Hf₃C₂N (P3̄m1) / r2SCAN+SOC / V/N 12.2 Å3/atom
Heusler AlRu₂Nb / optB86b-vdW / V/N 14.6 Å3/atom [experimental value: volume 14.43 Å³/atom (diffraction)]
SnGeAs2 (Cm) / rVV10 / V/N 26.9 Å3/atom
CsMgAgS2 (Cmme), +1.5% biaxial strain in the (010) plane / r2SCAN / V/N 28.2 Å3/atom
CdAg₂GeSe₂Te₂ (C2), ε_[010] = -1%, uniaxial / BLYP / V/N 32.4 Å3/atom
trititanium aluminide (Ti₃Al) (I4/mmm) / HISS / V/N 16.5 Å3/atom [experimental value: Ti3Al (P63/mmc): volume 16.72 Å³/atom (300 K, diffraction)]
AgYTe₂ (P2/m) / r2SCAN / V/N 31.6 Å3/atom
HfTiRu2 (Fm-3m), +2.4% biaxial strain in the (001) plane / mBEEF / V/N 15.9 Å3/atom
CaInVF6 (P312), -0.75% uniaxial strain along [0001] / HSE06 / V/N 18.3 Å3/atom
Ga₃Y₆Mg₂Si (I4mm) / HSE06 / V/N 23.9 Å3/atom
ε-titanium monoxide / HISS / V/N 10.0 Å3/atom [experimental value: TiO (Fm-3m): volume 9.89 Å³/atom (diffraction)]
ZnLa2 (P4/mmm) / PBEsol / V/N 28.1 Å3/atom
SnZnAu₂Sr (I4̄m2) / LDA / V/N 21.8 Å3/atom
ZnCdS₂ (R3m), ε_[0001] = -0.8%, uniaxial / Stillinger-Weber (force field) / V/N 22.1 Å3/atom
CuYSeTe (R3̄m) / MACE-MPA-0 (machine-learned potential) (remark: doubtful: it relaxed to a cell whose proportions differ from the given one's by over 8%) / V/N 31.9 Å3/atom
Ca3SSe2 (P-3m1), at 2 GPa / optPBE-vdW / V/N 24.6 Å3/atom
niobium arsenide (NbAs) (I4₁md) / LDA / V/N 16.8 Å3/atom [experimental value: volume 17.39 Å³/atom (diffraction)]
TaAsO₅ (P4/nmm), ε_[110] = -3.6%, uniaxial / optB88-vdW / V/N 12.7 Å3/atom
TiPdSi (P-6m2) / vdW-DF / V/N 15.5 Å3/atom
WPbO₃ (Pm3̄m) / HSE06 / V/N 12.7 Å3/atom
Rh₂BaGeAs (I4mm), +3% (001) biaxial strain / vdW-DF2 / V/N 24.4 Å3/atom
Ca₄Sr₂TeS₅ (C2) / r2SCAN / V/N 26.1 Å3/atom
ZrCu₂As₂ (P3̄m1) / LDA / V/N 16.4 Å3/atom
In₅P₃Sb₂ (I4̄m2) / SCAN / V/N 28.9 Å3/atom
L12-ordered Pt₃Ni / EAM (force field) / V/N 13.9 Å3/atom
Zr₂Sc (I4/mmm) / optB86b-vdW / V/N 22.8 Å3/atom
Ir3Cu (P4/mmm) / PBEsol / V/N 13.5 Å3/atom
Zr3Ti3Te4 (Amm2), +2% uniaxial strain along [100] / LDA / V/N 22.9 Å3/atom
Pb₂SSe (I4₁/amd) / r2SCAN / V/N 28.1 Å3/atom
Pt₄Mo (I4/m) / optB86b-vdW / V/N 15.3 Å3/atom
ZrO2 (C2/m) / rigid-ion Morse (force field) / V/N 14.8 Å3/atom [experimental value: ZrO2 (P21/c): volume 11.72 Å³/atom (diffraction)]
Zn₂HgCdMg₂Te₆ (P2), -2.4% (001) biaxial strain / PET-OMat-S (machine-learned potential) / V/N 29.0 Å3/atom